Calculated properties

Task: estimate the r2SCAN+rVV10 result for monoclinic ZnRh2SiS6 [P2_1/c].
Answer: crystal density 4.50 g/cm^3, energy above the convex hull of competing phases 78 meV per atom and cohesion energy 4.33 eV per atom

Q: What does r2SCAN+U+rVV10 give for triclinic FeSnSe2O6 [P-1]?
A: The formation energy is -1.29 eV per atom.

Task: estimate the the RPA on two polymorphs result for tetragonal scheelite BiVO4 [I4_1/a].
Answer: RPA correction to the energy relative to the starting structure 0.0 meV per atom and RPA relative energy (starting structure as zero) 0.0 meV per atom

Task: estimate the r2SCAN+rVV10 result for trigonal K3Mg3Al5Ir4O24 [P312].
Answer: rigidity modulus 29.4 GPa and E-modulus 75.2 GPa

Task: estimate the r2SCAN result for orthorhombic ZrTaN3 [Pba2].
Answer: crystal density 8.48 g/cm^3, energy above the convex hull of competing phases -23 meV per atom and cohesion energy 7.15 eV per atom

Q: What does r2SCAN give for tetragonal VCo4H5 [I4/m]?
A: The rigidity modulus is 129 GPa and the E-modulus is 318 GPa.

Task: estimate the r2SCAN result for LaY2H6 [I4/mmm].
Answer: rigidity modulus 50 GPa and E-modulus 124 GPa

Task: estimate the r2SCAN+rVV10 result for monoclinic Na5Y3Bi2O10 [C2/m].
Answer: magnetization M 0.00 μB per atom

Task: estimate the r2SCAN+rVV10 result for Rb2PtCr2Te4 [Fmmm].
Answer: calculated band gap Eg 0.87 eV

Q: What does r2SCAN give for rhombohedral Ti8Ta6N11 [R-3m]?
A: The V/N is 10.9 A^3/atom.

Q: What does r2SCAN+rVV10 give for orthorhombic Cu2CSe3 [Cmc2_1]?
A: The V/N is 18.4 A^3/atom.

Q: What does r2SCAN+rVV10 give for needle-like SrHfSe3?
A: The crystal density is 6.56 g/cm^3, the energy above the convex hull of competing phases is 2 meV per atom and the cohesion energy is 5.23 eV per atom.

Q: What does r2SCAN+DMFT at 600 K with a fixed double counting give for tetragonal OsV2O6 [P-42_1m] (double counting: fixed, bands: r2scan, kelvin: 600)?
A: The magnetic-ion PDOS normalized to the total DOS at the poorer DMFT gap edge (0 when the gap is absent or determined by a wide band) is 0.00 %.

Q: What does r2SCAN give for rhombohedral Ag3CoF6 [R-3m]?
A: The V/N is 13.7 A^3/atom.

Q: What does HSE06 give for beta-cristobalite SiO2 [I-42d]?
A: The calculated minimum direct energy gap is 7.59 eV and the crystal density is 2.16 g/cm^3.
Experiment gives SiO2 (P42/mnm) an optical gap of 8.75 eV (single crystal, 290 K, optical absorption threshold). Experiment gives SiO2 (phase not stated) a density of 2.65 g/cm³ (crystalline).

Task: estimate the PBEsol result for rhombohedral Zr6MnRu3Ga2O2 [R-3m].
Answer: compression modulus 187 GPa

Task: estimate the r2SCAN result for the (100) facet of tetragonal Sr2BeSi2O7 [P-42_1m].
Answer: surface energy γ 1.20 J m⁻²

Q: What does r2SCAN give for SrSn2Sb2As4 [P-3m1]?
A: The crystal density is 5.88 g/cm^3, the cohesion energy is 3.10 eV per atom and the density of states at the Fermi level is 0.047 per eV per atom.

Task: estimate the r2SCAN+rVV10 result for monoclinic NiCo3S4 [C2/m].
Answer: formation energy -0.49 eV per atom

Task: estimate the r2SCAN+U result for ZnFeO2 [Cm].
Answer: crystal density 5.25 g/cm^3

Task: estimate the r2SCAN+rVV10 result for Mg3Sb2As4 [I4122].
Answer: crystal density 4.34 g/cm^3, energy above the convex hull of competing phases 124 meV per atom and cohesion energy 2.91 eV per atom

Task: estimate the r2SCAN+rVV10 result for MgIrAs2Se6 [Pca21].
Answer: calculated minimum direct energy gap 0.69 eV

Q: What does r2SCAN+rVV10 give for Ca2SnI3 [P3m1]?
A: The formation energy is -1.51 eV per atom.

Task: estimate the r2SCAN with spin-orbit coupling result for tetragonal NaCdBi [P4/nmm].
Answer: magnitude of E_node − EF for the nearest Weyl or Dirac node (r2SCAN) 0.03 eV and k-space separation of the Weyl nodes closest to the Fermi level (r2SCAN) 0.00 Å⁻¹

Q: What does r2SCAN+rVV10 give for orthorhombic SnIrO4 [Pmma] (remark: the magnetic order is undecided)?
A: The magnetization M is 0.01 μB per atom.

Q: What does r2SCAN+rVV10 give for trigonal CoGa2Se3 [P-3m1]?
A: The magnetization M is 0.00 μB per atom.

Q: What does r2SCAN+rVV10 give for monoclinic Li24Zr6O19(O2)5 [Cm]?
A: The crystal density is 3.53 g/cm^3, the energy above the convex hull of competing phases is 39 meV per atom and the cohesion energy is 5.08 eV per atom.

Q: What does r2SCAN+rVV10 give for monoclinic MnTaNb2S6 [P2_1] (remark: the magnetic order is undecided)?
A: The magnetization M is 0.00 μB per atom.

Task: estimate the PET-MAD, harmonic, on a structure that the potential relaxed and DFT didn't result for monoclinic MgSi3 [P2_1/m].
Answer: MLIP-predicted lowest ω_opt(Γ) (< 0 if imaginary) 26 cm^-1, ML-potential frequency of the top Gamma-point phonon excluding the LO shift 513 cm^-1, phonon ω_min over cell-doubling q (ML potential, < 0 if imaginary) 14 cm^-1, frequency of the most unstable phonon mode with a machine-learned interatomic potential (negative, or 0 if all modes are stable) 0 cm^-1, highest phonon wavenumber calculated with a machine-learning force field 513 cm^-1 and average vibrational frequency calculated with a machine-learned force field 294 cm^-1

Q: What does r2SCAN+rVV10 give for trigonal AlSn3Sb3 [P3m1]?
A: The formation energy is -0.06 eV per atom.

Task: estimate the r2SCAN result for trigonal Y3B [P-31m] (remark: the magnetic order is undecided).
Answer: magnetization M 0.00 μB per atom

Q: What does r2SCAN give for orthorhombic Mn2RhCu4 [Cmmm]?
A: The max. atomic moment is 3.87 Bohr magnetons, the magnetization is 0.00 T, the Fermi-level spin polarization magnitude is 0.00 % and the ferromagnetic stabilization energy relative to the lowest competing magnetic order is -189 meV per magnetic atom.